First-principles data

DFT-r2SCAN gives TaIr4Ge in Cm a V/N of 14.9 Å^3/atom.
OFR2 predicts that OsIr3Pt4Si4 in P-43m has a V/N of 14.9 Å^3/atom.
DD-RSH-CAM with spin-orbit coupling predicts that MgGeS2 in R-3m has a calculated bandgap difference (lowest direct − fundamental, DD-RSH-CAM) of 0.28 eV.
As measured, PbO2 (Pbcn) has a volume of 13.49 Å³/atom (diffraction). DFT-r2SCAN predicts that alpha-PbO2 in Pbcn has a V/N of 13.7 Å^3/atom.
DFT-HSE06 predicts that Li3InO3 in R-3c has a calculated electronic band gap of 3.25 eV.
r2SCAN+rVV10 gives InAlGe2Se2 in R3m a mass per unit volume of 4.80 g/cm^3, a decomposition energy ΔEd (compound minus competing phases) of 60 meV per atom and an E_coh of 3.82 eV/atom.
DFT-r2SCAN predicts that the (101) surface of LaCeLuPN5 in Fmmm has an ionization energy of 4.32 eV.
DFT-r2SCAN gives FeCo8 in P-31m a total magnetic moment per atom of 1.93 Bohr magnetons per atom.
r2SCAN+rVV10 gives the (11-1) surface of In3SbSe3 in Pm a surface energy per unit area of 0.42 J/m2.
r2SCAN+rVV10 predicts that Bi3SbS6 in Pm has a V/N of 25.8 Å^3/atom.
HSE06+D3 gives InAl2As3 in Cc a total magnetic moment per atom of 0.00 Bohr magnetons per atom.
DFT-r2SCAN gives MgZn2WO6 in R3 a mass per unit volume of 6.79 g/cm^3, a decomposition energy ΔEd (compound minus competing phases) of 64 meV per atom and an E_coh of 5.13 eV/atom.